Calculated properties

Ga2In2SSe3 (space group P3m1) (-3% uniaxial strain parallel to [11-20]) was studied in PBE+D3(BJ), where its lattice constant a equals 3.841 Å, its cell length c equals 16.39 Å, its mass density equals 5.159 g/cm3, its mean nearest-neighbour (NN) spacing equals 2.524 Å, its minimum first-shell coordination distance d_min of S equals 2.397 Å and its maximum first-shell S–neighbour separation r_max equals 2.436 Å. β-Zr2N2S (under uniaxial strain of +3% in the [1-100] direction, other dimensions fixed) was studied in LDA, where its computed energy band gap equals 0.54 eV. As measured, Zr2N2S (P63/mmc) has an optical gap of 2.9 eV (film, nanostructure, 99 nm, ellipsometry). GaCuSSe (space group P3m1) was studied in HSE, where its computed energy band gap equals 0.00 eV. As measured, GaCuSSe (I-42d) has a band gap of 2.08 eV (experimental value quoted from Samanta). Within rev-vdW-DF2, SnGe3Se3Te (space group Pm) ((001)-plane biaxial strain: -4.5%) is found to have an atomic volume of 24.5 A^3/atom. ZnGeSe2 (space group R-3m) was studied in GGA-PBEsol, where its mass density equals 6.196 g/cm3, its mean nearest-neighbour (NN) spacing equals 2.680 Å, its lattice constant a equals 3.847 Å, its cell length c equals 18.57 Å and its average of the 6 shortest interatomic distances from the Se site equals 2.708 Å. Within GGA-PBEsol, NbVAs2Cl2 (space group P2/m) ((010)-plane biaxial strain: +2%) is found to have a computed energy band gap of 0.00 eV. Within GGA-PBE, Cd5Zn3S7Se (space group R3m) is found to have a harmonic mean of the directional hole effective masses of 0.365 m₀. Within PBE0@PBE, ordered Ge0.75Si0.25 (space group R3m) (biaxially strained by -2.25% in the (0001) plane, cell otherwise fixed) is found to have a computed energy band gap of 1.43 eV. HfSc2BaO6 (space group R32) was studied in GGA-PBEsol, where its effective mass of electrons equals 0.50 m₀. Within rVV10, Sn2BiTaO6 (space group Pmm2) is found to have a wavenumber of the lowest-lying optical phonon at the Brillouin zone centre (negative if imaginary) of -165.1 cm-1. A sheet of MoSSe (+0.8% uniaxial strain in its plane, at right angles to a shortest lattice vector) was studied in HSE06@PBE, where its computed energy band gap equals 2.23 eV. Within SevenNet-0 (machine-learned potential), ScLuPCl (space group R3m) is found to have a wavenumber of the lowest-lying optical phonon at the Brillouin zone centre (negative if imaginary) of 103.3 cm-1. Within GGA-PBE, Al2CuIrSc4 (space group R-3m) (biaxially strained by +1% in the (0001) plane, cell otherwise fixed) is found to have a mean nearest-neighbour (NN) spacing of 2.862 Å, a minimum first-shell coordination distance d_min of Sc of 2.836 Å and a maximum first-shell Sc–neighbour separation r_max of 2.911 Å. GeSi2N4 (space group Pm) (+0.5% uniaxial strain parallel to [010]) was studied in GGA-PBE, where its maximum first-shell Ge–neighbour separation r_max equals 1.866 Å and its avg. transverse strain ε_T equals -0.092 %. SiGe (space group P3m1) was studied in PET-OMat-S (machine-learned potential), where its G_VRH equals 51.30 GPa, its E_VRH equals 124.1 GPa, its C11 equals 144.1 GPa, its C12 equals 42.66 GPa, its C13 equals 24.82 GPa and its C33 equals 167.1 GPa. Pb3GeSn2 (space group P3m1) was studied in PET-OMat-S (machine-learned potential), where its enthalpy of formation equals 0.19 eV atom⁻¹. Al6FeMo (space group C2/m) ((100)-plane biaxial strain: +1.2%) was studied in MACE-MPA-0 (machine-learned potential), where its atomic volume equals 14.3 A^3/atom. Within GGA-PBEsol, ordered Hf0.2Zr0.8N (space group Immm) is found to have a mass density of 8.703 g/cm3, a mean nearest-neighbour (NN) spacing of 2.260 Å, a lattice constant a of 3.207 Å, a length of lattice vector b of 4.539 Å, a cell length c of 16.08 Å and an average of the 6 shortest interatomic distances from the Zr site of 2.276 Å. Within MEAM (force field), Ni2Fe2Mn (space group I4mm) (+2% uniaxial strain parallel to [001]) is found to have an atomic volume of 11.7 A^3/atom. hexagonal ZrP (space group P63/mmc) was studied in MACE-MPA-0 (machine-learned potential), where its wavenumber of the lowest-lying optical phonon at the Brillouin zone centre (negative if imaginary) equals 95.14 cm-1. VCu8O6 (space group P6_3cm) was studied in PBE+U, where its magnetization M equals 0.07 μB/atom. ZrW2S6 (space group P3m1) was studied in LDA (remark: doubtful), where its N(E) within ~0.2 eV of E_F equals 0.131 states/eV per atom. Ga3Ni12Hf (space group P4/mmm) ((001)-plane biaxial strain: +1%) was studied in GGA-PBE, where its largest local magnetic moment (spin contribution) equals 0.009 Bohr magnetons. CoRuB2 (space group I-4m2) was studied in GGA-PBEsol, where its N(E) within ~0.2 eV of E_F equals 0.506 states/eV per atom. Within rSCAN, CuNi (space group P-6m2) (remark: doubtful) is found to have a N(E) within ~0.2 eV of E_F of 0.793 states/eV per atom, a spin polarization near the Fermi level of -48.90 % and a largest local magnetic moment (spin contribution) of 0.382 Bohr magnetons. Within PW91, a free-standing 2D crystal of Pb5CdO6 (in-plane uniaxial ε = +0.5%, ⊥ shortest lattice translation) (remark: doubtful) is found to have an electron affinity χ of 2.33 eV. Within AM05, HfZr3CN3 (space group Amm2) (-1.2% uniaxial strain along [001]) is found to have a N(E) within ~0.2 eV of E_F of 0.257 states/eV per atom. Within GGA-PBE, Lu2O3 (space group R-3) is found to have a mass density of 8.935 g/cm3 and a mean nearest-neighbour (NN) spacing of 2.193 Å. When Lu2O3 (bcc, Ia-3) is measured, the density is 9.42 g/cm³. Within PBE+U, warwickite-type FeMgBO4 is found to have a magnetization M of 0.00 μB/atom. MoHfSi (space group Pnma) was studied in GGA-PBEsol, where its enthalpy of formation equals -0.75 eV atom⁻¹. SnAg (space group Pm-3m) was studied in GGA-PBEsol, where its enthalpy of formation equals 0.07 eV atom⁻¹. Within MS2, AlN (space group F-43m) (at 3 GPa) is found to have an effective mass of electrons of 0.37 m₀.